Compound, Space group, System, experimental value, Method, Remark, Net magnetic moment [μB per atom]
intermetallic Zr₂VW, R-3m, -, -, r2SCAN meta-GGA, -, 0.00
titanium germanide Ti₂Ge, P6₃/mmc, constrained to the Ti₂Sn lattice, -, r²SCAN+SOC, -, 0.04
Bi1 Fe2 O8 Sb1, Immm, under uniaxial strain of +0.8% in the [100] direction, -, r²SCAN+rVV10, -, 0.00
intermetallic Ni₄Au, R-3m, under an applied pressure of 4 GPa, -, DFT-LDA, -, 0.45
intermetallic MnFeCoSn, Pmmm, constrained to the MnCoRuSn lattice, "unstrained MnFeCoSn (alloy, F-43m): saturation moment per atom = 1.01 μB (SQUID magnetometry)", PBEsol+SOC, -, 1.31
ilmenite-type MnNiO₃, -, (0001) in-plane biaxial strain of -1%, "unstrained MnNiO3 (ilmenite, R-3): saturation moment per atom = 0.14 μB (approximate, per formula unit)", ωB97X, -, 0.20
intermetallic Co₂NiAl, P4/mmm, under uniaxial strain of -3% in the [110] direction, -, r²SCAN+rVV10, -, 0.78
VTl2F4, I4/mmm, -, -, r2SCAN meta-GGA, -, 0.43
MnMo4, R-3m, -, -, AM05, not the ground state, 0.16
1T-vanadium(IV) selenide, -, under uniaxial strain of +1% in the [0001] direction, -, r²SCAN+rVV10, -, 0.36
intermetallic CoMn₈, I4/mmm, constrained to the CoNi₈ lattice, -, DFT (PBEsol), -, 0.07
intermetallic Mn₂CoZn, P4mm, under an applied pressure of 5 GPa, -, r2SCAN meta-GGA, -, 2.05
C2 Cu1 N2 S2, P-1, -, -, Hartree-Fock, -, 0.00
intermetallic FeCo₂Ga, Fm-3m, (001) in-plane biaxial strain of +1.6%, unstrained FeCo2Ga (Fm-3m): saturation moment per atom = 1.26 μB, HSE03, -, 1.54
FeB, Cmcm, +2.4% biaxial strain in the (001) plane, unstrained FeB (Pnma): saturation moment per atom = 0.56 μB (extrapolated to 0 K), r²SCAN+rVV10, -, 1.00
intermetallic Ni₃Co₂Cu, P-3m1, constrained to the Ti₃Co₂Cu lattice, -, PBEsol+SOC, -, 0.95